compound  symmetry  case  functional  remark  result  experimental value
Ag6InAu  P4/mmm  -  PET-OMAD-S (machine-learned potential)  -  shear modulus (Hill average) 35.11 GPa; Young's modulus (Hill average) 95.38 GPa; elastic constant C11 145.8 GPa; elastic constant C12 94.85 GPa; elastic constant C13 96.05 GPa; elastic constant C33 143.2 GPa  -
Zn2SSe  P-4m2  +0.75% biaxial strain in the (001) plane  LAK  doubtful: the cell isn't fully relaxed  theoretical band gap 2.41 eV  -
Ca2FeTaO6  P4/mmm  -  PET-OMat-S (machine-learned potential)  without LO-TO splitting  highest zone-center phonon frequency 779 cm-1  -
MnCo  Pm-3m  +3% isotropic strain within the (111) plane  PBEsol  -  net magnetic moment 2.02 μB/atom  -
α-Ta2C  P-3m1  +2% biaxial strain in the (0001) plane, other dimensions held  WC  -  density of states within about 0.2 eV of the Fermi level 0.250 states/eV per atom; mean Fermi velocity 3.967 10⁵ m/s  -
GeSi3  R3m  +2% isotropic strain within the (0001) plane  PBE  -  theoretical smallest direct gap 0.611 eV  -
Ruddlesden–Popper Sr2FeO3F  -  -0.5% isotropic strain within the (001) plane  MACE-MPA-0 (machine-learned potential)  -  volume 14.5 Å³/atom  unstrained Sr2FeO3F (P4/nmm): volume = 14.05 Å³/atom (293 K, diffraction)
Ag9Au5  P3m1  -  PET-OMAD-S (machine-learned potential)  -  bulk modulus 131 GPa  -
Ca2AuN  Fm-3m  -  PBE  doubtful: the gap is so narrow that the bands may be inverted  hole mass (harmonic mean over directions) 0.224 m_e  -
LiAgF2  R-3m  uniaxial strain ε = -2% along [1-100]  RPBE  doubtful  hole mass (harmonic mean over directions) 1.354 m_e  -
In2CTe  R3m  +1% isotropic strain within the (0001) plane  MACE-MPA-0 (machine-learned potential)  -  lowest optical phonon at the zone centre (negative if imaginary) 46.54 cm⁻¹  -
Cs5AgTe3  P-62m  -  PET-OMat-S (machine-learned potential)  -  elastic constant C11 14.81 GPa; elastic constant C12 12.28 GPa; elastic constant C13 -0.01 GPa; elastic constant C33 12.87 GPa; elastic constant C44 -0.19 GPa  -
orthorhombic barium indium oxide  -  uniaxial strain ε = +2% along [100]  PBEsol  -  energy relative to the unstrained cell 1.741 meV/atom; uniaxial stress, positive in tension 1.743 GPa  -
vanadium(V) oxide arsenate  P-1  -  LDA  doubtful  hole mass (harmonic mean over directions) 7.321 m_e  -
cadmium monoxide  -  isolated sheet, biaxial strain ε_∥ = -1.2%  rSCAN  -  ionization energy 4.06 eV  -
Sr2ScTaO6  C2/c  +1.5% isotropic strain within the (001) plane  PBE0  -  theoretical smallest direct gap 5.816 eV  -
HfTi3Si8  Amm2  -  WC  -  density of states within about 0.4 eV of the Fermi level 0.292 states/eV per atom  -
TaNb3N4  Pmm2  uniaxial strain ε = -1.5% along [010]  PBE  -  volume 10.8 Å³/atom  -
indium(II) selenide  -  isolated sheet  HSE06  -  electron affinity 3.91 eV  -
Ge2PBr  -  sheet, +2.4% biaxial strain in its plane  HSE06  -  ionization energy 5.82 eV  -
SnGe4SeTe4  Cm  -1% isotropic strain within the (100) plane  LDA  -  hole mass (harmonic mean over directions) 0.215 m_e  -
CdZn5Te6  Amm2  -  PBE+D3(BJ)  -  density 5.396 g/cm³; mean distance to the nearest neighbour 2.561 Å; lattice constant a 7.157 Å; lattice constant b 4.469 Å; lattice constant c 23.19 Å; mean distance from the Te site to its first shell of neighbours 2.566 Å  -
Mg3ZnO4  P4/mmm  uniaxial ε_[001] = -3.6%, ε_⊥ = 0  PBE+D2  -  theoretical smallest direct gap 3.671 eV  -
gamma-GaSe  R3m  +2.4% biaxial strain in the (0001) plane  rev-vdW-DF2  -  energy relative to the unstrained cell 8.529 meV/atom; mean in-plane stress, positive in tension 2.290 GPa  -
MgZn3O4  P3m1  -0.5% isotropic strain within the (0001) plane  PBE  -  volume 12.3 Å³/atom  -
In2PAs  Pmn21  uniaxial strain ε = +1% along [100]  PBE  -  volume 27.9 Å³/atom  -
LaMnO3  Pnma  +0.8% biaxial strain in the (001) plane  r2SCAN  -  net magnetic moment 0.80 μB/atom  -
wurtzite aluminium antimonide  -  -  PBEsol  -  theoretical band gap 0.95 eV  AlSb (zincblende, F-43m): band gap = 1.62 eV
CoPdNi  P3m1  -1% isotropic strain within the (11-20) plane  PBE  -  theoretical band gap 0.00 eV  -
MnHfO3  R3c  -  PBEsol  not the ground state  formation energy -2.68 eV/atom  -
W5Co  Cmmm  under an applied pressure of 7.5 GPa  PW91  -  net magnetic moment 0.27 μB/atom  -
LuY2N3  P-3m1  -  MACE-MPA-0 (machine-learned potential)  -  bulk modulus 160 GPa  -